[HSE06] Bi1 Br2 Ca8 Sb1 Te4 (C222): calculated energy gap = 1.18 eV
[HSE06+D3] In1 Se2 (C2/m), ultrathin sheet, 1 layer thick: calculated energy gap = 1.44 eV
[HSE06] TaNbMoCr (F-43m), (110) surface, 4.4 Å film: calculated energy gap = 0.00 eV
[HSE06] Cd1 Hg1 Se4 Zn2 (I-4): calculated energy gap = 1.38 eV
[AM05] In1 Rh3 (P63/mmc): calculated energy gap = 0.00 eV
[HSE06] Bi4 Sc5 Sn1 (I4/m), (110) surface plane, 13.2-Å-thick slab: calculated energy gap = 0.00 eV
[MS-PBEl] Pt1 Se2 (R-3m), ultrathin sheet, 3L: calculated energy gap = 0.89 eV [experiment: Pt1 Se2 (1T trilayer, P-3m1): band gap = 0.0 eV (few layers, film, 3 layers, 20 K, scanning tunneling spectroscopy)]
[r²SCAN+SOC] Au2 Sn1 Sr1 Zn1 (I-4m2), (100) surface plane, 11.0-Å-thick slab: calculated energy gap = 0.00 eV
[r2SCAN] Cu1 Ga1 Ir1 V1 (F-43m) (remark: doubtful: so small a gap may close between the k-points): calculated energy gap = 0.10 eV
[HSE06] Bi1 Sb1 Sc2 Te6 (Pm), ultrathin sheet, 2L: calculated energy gap = 0.35 eV
[HSE12s] Mg2Pd2Ga3, (001) film, about 12 Å thick (on the ordered crystal's own axes), with Zn for the outermost Ga: calculated energy gap = 0.00 eV
[HISS] Fe2 Ge1, (110) slab, about 11 Å thick, with manganese in place of the outermost iron: calculated energy gap = 0.00 eV
[HSE06] Ag2 Ge1 K2 S4 (Fddd), (001) surface plane, 10.4-Å-thick slab: calculated energy gap = 3.22 eV
[HSE06] Al1 Ga1 N2 Ti4 (P-6m2): calculated energy gap = 0.00 eV
[r2SCAN] Ga2AlP3 (Cc), (010) surface, 11.6 Å film: calculated energy gap = 1.48 eV
[LDA] Al3 Ga3 Ti4 Zn2 (Cm): calculated energy gap = 0.00 eV
[SG4] C4 Hf1 Ta4 (I4/m): calculated energy gap = 0.00 eV
[r²SCAN+SOC] N3 Sc1 Y2 (Immm): calculated energy gap = 0.48 eV
[HISS] CaMgIn (P4/nmm), (100) surface, 17.8 Å film: calculated energy gap = 0.00 eV
[PBEsol] BaSrCrO4 (P21/m), (010) surface, 8.7 Å film: calculated energy gap = 0.27 eV
[HSE12] Mg1 Na4 Se8 Si2 Zn1 (Amm2): calculated energy gap = 2.50 eV
[r2SCAN] MgHf2Ni2 (P4/mbm), (100) surface, 7.2 Å film: calculated energy gap = 0.00 eV
[HSE06] Gd1 O2 Rb1 (R-3m), (11-20) surface plane, 5.3-Å-thick slab: calculated energy gap = 2.42 eV
[HSE06] La1 Nb2 O6 (C2/m): calculated energy gap = 0.00 eV
[HSE06] Cu2 In1 Pd3 (Cmmm), (010) surface plane, 12.3-Å-thick slab: calculated energy gap = 0.00 eV
[mTASK] Ag1 Cl3 Na2 (Fmmm): calculated energy gap = 3.89 eV
[HISS] Cu3 Zr1 (P63/mmc): calculated energy gap = 0.00 eV
[rMS-RPBEl] Ba3 O9 Sc1 Ti2 (P-3m1): calculated energy gap = 0.00 eV
[WC] Cs2 S2 Se1 (Cmc21): calculated energy gap = 1.14 eV
[HSE06] Hf4 N5 Nb1 (I4/m): calculated energy gap = 0.00 eV
[TPSS] Ruddlesden-Popper Ba2SnO4: calculated energy gap = 3.04 eV
[AM05] Ag2 As1 Ba8 P1 (C2/m): calculated energy gap = 0.00 eV